DFT results

At the PET-OMat-S (machine-learned potential) level, NiPtRu6Si4 (Pm, #6) shows a bulk modulus B of 237 GPa.

At the PBE level, Li2GeTeO6 (R3) shows a crystal density of 5.259 g cm⁻³, an avg. NN distance rNN of 1.928 Å, a cell length a of 5.061 Å, a cell length c of 13.24 Å and a mean bond length between the Ge site and its 6 nearest neighbours of 1.933 Å. In the lab, Li2GeTeO6 (R3) shows a = 5.008, c = 14.342 Å (diffraction).

According to GW (G0W0 from PBEsol), zirconium orthosilicate (ZrSiO4) (F-43m, #216) (-1.5% biaxial strain in the (110) plane, other dimensions held) has a calculated electronic band gap of 7.2 eV. As measured, unstrained ZrSiO4 (I41/amd) has a band gap of 7.1 eV (estimate from synchrotron-excited luminescence spectra).

At the PBE level, W2Zr (Fd-3m, #227) (-3.6% biaxial strain in the (001) plane) shows a lowest ω_opt(Γ) (< 0 if imaginary) of 132.7 cm⁻¹.

At the PBEsol level, a sheet of PdNb2S6 shows a work function of 5.7 eV.

At the PBE level, Ga4Mn (Im-3m, #229) (-3% uniaxial strain along [111]) shows a cell length a of 5.584 Å, a crystal density of 6.372 g cm⁻³, an avg. NN distance rNN of 2.406 Å, a smallest first-neighbour distance of manganese of 2.359 Å, a d_max from Mn to its first coordination shell of 2.438 Å and a mean transverse strain ε_trans of 0.636 %. When unstrained Ga4Mn (cubic PtHg4 type, Im-3m) is measured, a = 5.596 Å (300 K, powder X-ray diffraction).

According to PBEsol, Au4AgSb (P-6m2, #187) has an enthalpy of formation of 0.0 eV/atom.

At the r²SCAN level, TaCs3O8 (I-42m, #121) (-1.5% biaxial strain in the (110) plane) shows a (110) out-of-plane strain of 1.504 %.